{"compound": "RhFeSrAs2", "space_group": "I-4m2, #119", "system": "(100) surface plane, 4.0 Å thick film", "method": "PBEsol", "maximum local spin moment [Bohr magnetons]": 2.170}
{"compound": "Pd4Fr8SbAs3", "space_group": "Imm2, #44", "method": "PET-MAD-S 1.6 (machine-learned potential)", "volume [A^3/atom]": 37.4}
{"compound": "GaFe3", "space_group": "Pm-3n, #223", "system": "neutral vacancy on the Ga sublattice (V_{Ga}), 32-atom simulation cell", "method": "vdW-DF2", "electronic DOS in a window of about ±0.4 eV centered on the Fermi energy [states/eV per atom]": 0.952, "spin polarisation near the Fermi level [%]": -13.82, "total spin magnetic moment of the cell [Bohr magnetons]": 51.94, "maximum local spin moment [Bohr magnetons]": 2.261}
{"compound": "Ga2In2Se5Te", "space_group": "Cm, #8", "method": "HSE06+D3(BJ)", "calculated minimum direct energy gap [eV]": 0.924}
{"compound": "K2Ge2F4ICl", "space_group": "Pm, #6", "method": "PBEsol", "highest Gamma-point phonon wavenumber of the calculated cell [cm⁻¹]": 524.9, "mixing enthalpy with respect to P21/m KGeF2Cl and P21/m KGeF2I [meV per atom]": 14.52}
{"compound": "CdBa2H6", "space_group": "I4/mmm, #139", "system": "neutral Ba on the Cd site (Ba_{Cd}), pure-element reservoirs, 36-atom supercell", "method": "HSE06", "remark": "doubtful: it includes the strain energy of another functional's geometry", "E_form [eV]": 1.15}
{"compound": "TiSi4C5", "space_group": "Cm, #8", "system": "Si-site P (P_{Si}) (site 4 of 4), substituted fraction x = 1/12", "method": "HSEsol", "calculated maximum bandgap in the neighbourhood of the Fermi energy [eV]": 2.076, "calculated gap between the highest occupied and lowest unoccupied levels [eV]": 0.000}
{"compound": "zinc selenide", "space_group": "P4_2/mnm, #136", "system": "Se-site Sb (Sb_{Se}), substituted fraction x = 1/16", "method": "PBEsol", "energy of substitution [eV]": 2.55}
{"compound": "AuLaAs", "space_group": "P3m1, #156", "system": "(11-20) surface plane, 11.0 Å thick film", "method": "HSE06", "electronic DOS in a window of about ±0.2 eV centered on the Fermi energy [states/eV per atom]": 0.186}
{"compound": "TcRb2CsO4", "space_group": "I-42m, #121", "method": "HSE06", "volume [A^3/atom]": 22.2}
{"compound": "TaNbMoP3", "space_group": "Cm", "system": "(010) surface, 9.8 Å film", "method": "HSE03+SOC", "calculated E_gap [eV]": 0.00}
{"compound": "AlCo2Mo", "space_group": "P4/mmm, #123", "system": "(110) surface plane, 3.8 Å thick film", "method": "LDA", "electronic DOS in a window of about ±0.2 eV centered on the Fermi energy [states/eV per atom]": 1.182}
{"compound": "AlIrBaO6", "space_group": "P312, #149", "system": "(11-20) surface plane, 7.6 Å thick film", "method": "r²SCAN", "E_vac − E_CBM [eV]": 5.80}
{"compound": "TiCr2O4", "space_group": "Fddd, #70", "method": "r²SCAN+rVV10", "remark": "doubtful: it relaxed to a cell whose proportions differ from the given one's by over 8%", "maximum local spin moment [Bohr magnetons]": 3.116}
{"compound": "Sc2Si3", "space_group": "Fdd2, #43", "system": "Sc-site Ta (Ta_{Sc}), substituted fraction x = 1/12", "method": "r²SCAN+SOC", "electronic DOS in a window of about ±0.4 eV centered on the Fermi energy [states/eV per atom]": 0.358}
{"compound": "Bi4O7", "space_group": "P-1, #2", "method": "HSE06", "calculated E_gap [eV]": 2.12, "measured": "band gap = 1.82 eV (powder, UV-vis diffuse reflectance)"}
{"compound": "MnAt2", "space_group": "C2/m, #12", "method": "r²SCAN+rVV10", "a-axis lattice constant [Å]": 7.342, "lattice parameter b [Å]": 4.223, "lattice constant c [Å]": 7.007}
{"compound": "BaSrCoWO6", "space_group": "F-43m", "system": "neutral Sr-on-Ba antisite, 40-atom cell", "method": "PBEsol", "remark": "not the ground state", "electronic DOS in a window of about ±0.4 eV centered on the Fermi energy [states/eV per atom]": 0.336, "spin polarisation near the Fermi level [%]": -89.33, "total spin magnetic moment of the cell [Bohr magnetons]": 12, "maximum local spin moment [Bohr magnetons]": 2.573}
{"compound": "MnTeMoO6", "space_group": "P2_12_12, #18", "system": "two-dimensional structure, 1-layer slab", "method": "HSE06", "remark": "not the ground state", "E_vac − E_CBM [eV]": 4.52}
{"compound": "TiSc5As6", "space_group": "C2/m, #12", "system": "neutral vacancy on the As sublattice (V_{As}) (site 1 of 2), 36-atom simulation cell", "method": "PBEsol", "electronic DOS in a window of about ±0.4 eV centered on the Fermi energy [states/eV per atom]": 0.377}
{"compound": "GaMo2C MAX phase", "system": "(10-10) surface plane, 10.5 Å thick film", "method": "PBEsol", "electronic DOS in a window of about ±0.2 eV centered on the Fermi energy [states/eV per atom]": 0.855}
{"compound": "Al2Ga3BAs6", "space_group": "P1, #1", "system": "Al-site Pb (Pb_{Al}) (site 1 of 2), substituted fraction x = 1/4", "method": "HSE06", "energy of substitution [eV]": 2.54}
{"compound": "Co3Rh3MoTa", "space_group": "P-6m2, #187", "system": "neutral Rh on the Co site (Rh_{Co}), 24-atom simulation cell", "method": "PBEsol", "remark": "doubtful", "total spin magnetic moment of the cell [Bohr magnetons]": 1.716}
{"compound": "GaInNSb", "space_group": "Pmn2_1, #31", "system": "(100) surface plane, 7.6 Å thick film", "method": "LDA", "ionization potential [eV]": 5.07}